Computed values

DFT (PBEsol) run on CoPd3 (#59), spins up-up-down-down finished: net moment = 0.00 μB/atom; vs experimental value: CoPd3 (alloy, Fm-3m): saturation moment per atom 0.85 μB (magnetic induction)
LDA+SOC run on MnCu2Ga (#225), started as I4/mmm finished: net moment = 0.86 μB/atom
optB88-vdW run on V2ReS4Se2 (#156) finished: net moment = 0.17 μB/atom
BEEF-vdW run on BaSrMnZn2As2O2 (#107), +1% biaxial strain in the (001) plane finished: net moment = 0.54 μB/atom
optB88-vdW run on ferberite (iron tungstate), +1.5% biaxial strain in the (001) plane finished: net moment = 0.67 μB/atom
MS1 run on Co4RuAl3 (#99) finished: net moment = 0.74 μB/atom
DFT (PBEsol) run on AgCo4 (#87), -1.5% biaxial strain in the (001) plane finished: net moment = 1.31 μB/atom
vdW-DF-C09 run on Cu2MnHfS4 (#121), +2% biaxial strain in the (010) plane, other dimensions held finished: net moment = 0.00 μB/atom
SCAN+rVV10 run on SrNi4O8 (#166) finished: net moment = 0.15 μB/atom
DFT (r2SCAN) run on Fe13Ge3 (#221), +1.5% uniaxial strain along [110] finished: net moment = 2.09 μB/atom
vdW-DF2 run on LiFeBr2I2 (#5), -1.5% biaxial strain in the (001) plane finished: net moment = 0.00 μB/atom
DFT (r2SCAN) run on CrS (P63/mmc) (remark: not the ground state) finished: net moment = 1.99 μB/atom